DFT results

Crystal  Symmetry  Case  Method  Result  experiment
chalcopyrite silver aluminum telluride  -  molybdenum-for-aluminum substitution, site fraction 1/8  DFT-HSE06  calculated maximum gap around the Fermi energy 1.251 eV; calculated gap between the highest occupied and lowest unoccupied levels 1.251 eV; total magnetic moment per cell 1 Bohr magnetons; maximum site-projected spin moment 0.822 Bohr magnetons  undoped AgAlTe2 (I-42d): band gap = 2.3 eV
Na3Ca3InP4  P63mc  Li substituting for Na, 1 in 12  DFT-HSE06  calculated maximum gap around the Fermi energy 1.651 eV; calculated gap between the highest occupied and lowest unoccupied levels 1.651 eV  -
wurtzite boron phosphide  -  palladium-for-boron substitution, site fraction 1/36  HLE17  calculated maximum gap around the Fermi energy 1.000 eV; calculated gap between the highest occupied and lowest unoccupied levels 0.000 eV  undoped BP (adamantine, F-43m): band gap = 2.0 eV (300 K)
In7Te10  R32, rhombohedral  magnesium-for-indium substitution (site 1 of 3), site fraction 1/14  DFT-r2SCAN  calculated maximum gap around the Fermi energy 1.403 eV; calculated gap between the highest occupied and lowest unoccupied levels 0.000 eV  -